Simulation summary

With DFT (r2SCAN), we obtain for Al3 As2 P1 (#119) a C13 of 59.14 GPa, a C33 of 122.8 GPa, a C44 of 60.68 GPa, a VRH Poisson's ratio of 0.256, an estimated Vickers hardness (empirical correlation) of 7.115 GPa and an aggregate compressional wave velocity VP of 6.611 km/s.
Calculations on Zn2SeTe (P3m1) with DFT-PBEsol yield a C13 of 32.65 GPa, a C33 of 111.9 GPa and a C44 of 20.98 GPa.
With GFN1-xTB (tight binding), we obtain for Mo1 S2 Se2 W1 (#187) a C13 of 12.00 GPa, a C33 of 78.57 GPa, a C44 of 9.44 GPa and a VRH Poisson's ratio of 0.266.
Calculations on Bi2 Te3 (#166) with r2SCAN+D4 yield a C13 of 16.92 GPa, a C33 of 29.20 GPa, a C44 of 17.65 GPa and a VRH Poisson's ratio of 0.240. Experimentally, it has a C13 of 27.04 GPa (single crystal, 300 K), a C33 of 47.68 GPa (single crystal, 300 K) and a C44 of 25 GPa (Brillouin scattering near the c axis).
Calculations on C5 Ge1 Si4 (#119) with DFT-PBE yield a C13 of 122.4 GPa, a C33 of 364.7 GPa, a C44 of 226.6 GPa, a VRH Poisson's ratio of 0.163, an estimated Vickers hardness (empirical correlation) of 26.84 GPa and an aggregate compressional wave velocity VP of 10.84 km/s.
Calculations on Ga1 N4 Sc1 Y2 (#166) with DFT-PBE yield a C13 of 84.65 GPa, a C33 of 343.9 GPa and a C44 of 73.23 GPa.
With DFT-PBEsol, we obtain for MgZnSe2 (R3m) a C13 of 35.75 GPa, a C33 of 97.07 GPa, a C44 of 15.97 GPa, a VRH Poisson's ratio of 0.339, an aggregate compressional wave velocity VP of 4.394 km/s and an isotropic aggregate VS of 2.171 km/s.
Calculations on LuGa2AlO6 (R3) with DFT-PBEsol yield a C13 of 107.2 GPa, a C33 of 271.7 GPa, a C44 of 77.53 GPa, a VRH Poisson's ratio of 0.306, an aggregate compressional wave velocity VP of 6.511 km/s and an isotropic aggregate VS of 3.442 km/s.
With DFT (LDA), we obtain for HgZnS2 (P3m1) a C13 of 68.94 GPa, a C33 of 143.6 GPa and a C44 of 5.37 GPa.
Calculations on Cd (#139) with DFT (r2SCAN) yield a C13 of 41.29 GPa, a C33 of 141.2 GPa, a C44 of 28.81 GPa and a VRH Poisson's ratio of 0.397. When Cd (hcp, P63/mmc) is measured, the Poisson's ratio is 0.29.
With DFT-PBEsol, we obtain for Al2 As1 P1 (#160) a C13 of 42.18 GPa, a C33 of 153.4 GPa and a C44 of 37.42 GPa.
Calculations on MoTiN2 (P4/mmm) with rev-vdW-DF2 yield a C13 of 153.2 GPa, a C33 of 604.2 GPa, a C44 of 92.05 GPa, a VRH Poisson's ratio of 0.325, an aggregate compressional wave velocity VP of 8.094 km/s and an isotropic aggregate VS of 4.120 km/s.
With DFT-PBE, we obtain for N2 Si1 Zn1 (#156) a C13 of 78.95 GPa, a C33 of 369.4 GPa, a C44 of 72.31 GPa, a VRH Poisson's ratio of 0.270, an aggregate compressional wave velocity VP of 7.880 km/s and an isotropic aggregate VS of 4.424 km/s.
With DFT-PBE, we obtain for Bi2 Tl1 (#191) a C13 of 17.59 GPa, a C33 of 67.44 GPa, a C44 of 11.88 GPa, a direction-averaged Drude plasma frequency of 7.256 eV, an in-plane Drude plasma frequency of 6.720 eV and a bare c-axis plasma frequency ωp,c of 8.224 eV.
With DFT (LDA), we obtain for Ga2 In1 O6 Sc1 (#164) a C13 of 150.4 GPa, a C33 of 297.1 GPa, a C44 of 102.8 GPa, a VRH Poisson's ratio of 0.320, an aggregate compressional wave velocity VP of 7.317 km/s and an isotropic aggregate VS of 3.768 km/s.
With r2SCAN+D4, we obtain for As2 Ca1 Mg2 (#164) a C13 of 26.79 GPa, a C33 of 97.61 GPa, a C44 of 44.88 GPa, a VRH Poisson's ratio of 0.203, an aggregate compressional wave velocity VP of 5.699 km/s and an isotropic aggregate VS of 3.480 km/s.
With DFT-PBE, we obtain for Cd1 Zn1 (#187) a C13 of 43.55 GPa, a C33 of 41.68 GPa, a C44 of 8.85 GPa, a VRH Poisson's ratio of 0.400, an aggregate compressional wave velocity VP of 2.838 km/s and an isotropic aggregate VS of 1.159 km/s.
With DFT-PBEsol, we obtain for Al2 In1 S6 Sc1 (#146) a C13 of 61.04 GPa, a C33 of 145.9 GPa, a C44 of 39.40 GPa, a VRH Poisson's ratio of 0.311, an aggregate compressional wave velocity VP of 6.393 km/s and an isotropic aggregate VS of 3.345 km/s.
Calculations on Te2 Zr1 (#164) (at p = 3 GPa) with DFT (LDA) yield a C13 of 32.84 GPa, a C33 of 97.72 GPa, a C44 of 34.24 GPa and a VRH Poisson's ratio of 0.248.
With DFT (r2SCAN), we obtain for In2 La1 O6 Sc1 (#187) a C13 of 77.56 GPa, a C33 of 193.7 GPa, a C44 of 33.38 GPa and a VRH Poisson's ratio of 0.426.
With PBE+D3(BJ), we obtain for MoSeTe (P-6m2) a C13 of 15.08 GPa, a C33 of 69.72 GPa, a C44 of 27.15 GPa and a VRH Poisson's ratio of 0.189.
With rev-vdW-DF2, we obtain for 1T-TiS2 (#164) a C13 of 11.45 GPa, a C33 of 44.21 GPa, a C44 of 16.73 GPa and a VRH Poisson's ratio of 0.199.
Calculations on Al2 As1 Bi1 (#115) with DFT (r2SCAN) yield a C13 of 41.81 GPa, a C33 of 89.42 GPa, a C44 of 42.43 GPa, a VRH Poisson's ratio of 0.255, an aggregate compressional wave velocity VP of 4.471 km/s and an isotropic aggregate VS of 2.565 km/s.
With DFT-PBEsol, we obtain for Al2 Co1 Ru1 (#123) a C13 of 144.0 GPa, a C33 of 341.6 GPa, a C44 of 134.0 GPa, a VRH Poisson's ratio of 0.258, an aggregate compressional wave velocity VP of 7.065 km/s and an isotropic aggregate VS of 4.037 km/s.